Simulation summary

Task: estimate the PET-OMAD-S (machine-learned potential) result for hexagonal Pd5Mo (10-10) (space group No. 189) (film 8.3 angstroms in thickness).
Answer: surface energy γ 1.92 J/m^2

Q: What does SCAN+rVV10 give for Cd at the Ga position (CdGa) in monoclinic AlGaSc2N4 (space group No. 6) (1-in-4 replacement) (remark: doubtful: it includes the strain energy of another functional's geometry)?
A: The substitution energy E_sub is 3.36 eV.

Task: estimate the HSE06 hybrid DFT result for rhombohedral Al4CuNi2 (11-20) (space group No. 166) (film 6.1 angstroms in thickness).
Answer: DOS near EF (about ±0.2 eV) 0.306 states/eV per atom

In experiments on K2ReBr6 (Fm-3m), the volume is 31.65 Å³/atom (diffraction).
Task: estimate the r2SCAN meta-GGA result for antifluorite K2ReBr6 (space group Fm-3m) (remark: not the ground state).
Answer: average volume per atom 31.6 Å³ per atom

Q: What does rev-vdW-DF2 give for a freestanding sheet of monoclinic Sn4HfSSe9 (space group No. 8) (2 layers thick) (remark: doubtful)?
A: The VBM depth below vacuum is 5.93 eV.

Q: What does DFT (PBEsol) give for WTi2S6 (space group P-31m)?
A: The DOS near EF (about ±0.4 eV) is 0.559 states/eV per atom, the degree of spin polarisation around EF is 2.63 % and the maximum local spin moment is 0.581 μB.

Q: What does DFT (PBEsol) give for W at the Ir position (WIr) in B2 AlIr (space group No. 221) (1-in-16 replacement) (remark: doubtful: a missing or small moment may come from starting with too little spin, or none)?
A: The substitution energy E_sub is 2.41 eV.

Q: What does r2SCAN meta-GGA give for Se substituting for S (3-fold site) in Mo4GaS8 (space group F-43m) (3.12% Se) (remark: doubtful: the cells may differ in a second way, such as a distortion that only some of them made, so their differences needn't come from the stated change)?
A: The DOS near EF (about ±0.4 eV) is 0.338 states/eV per atom.

Measurements on undoped WBa2O5 (Pnma) find a band gap of 3.9 eV (powder, UV-vis diffuse reflectance).
Q: What does MS1 give for Li at the W position (LiW) in orthorhombic WBa2O5 (space group No. 62) (1-in-4 replacement)?
A: The calculated maximum gap around the Fermi energy is 2.105 eV and the calculated energy of the lowest unoccupied state relative to the highest occupied state is 0.542 eV.

Task: estimate the DFT (PBEsol) result for the (110) surface of Heusler HfPd2Sn (space group Fm-3m) (9.2 Å film).
Answer: DOS near EF (about ±0.2 eV) 0.601 states/eV per atom

Task: estimate the BEEF-vdW result for Cd2P3I (space group C2/c) (remark: doubtful: it includes the strain energy of another functional's geometry).
Answer: E_form -0.28 eV per atom

Q: What does PBEsol+DMFT give for tetragonal CrLaCl2F4 (space group No. 139)?
A: The largest persistent d-electron local moment in the paramagnet is 2.960 μB and the maximum equal-time d-shell moment is 3.064 μB.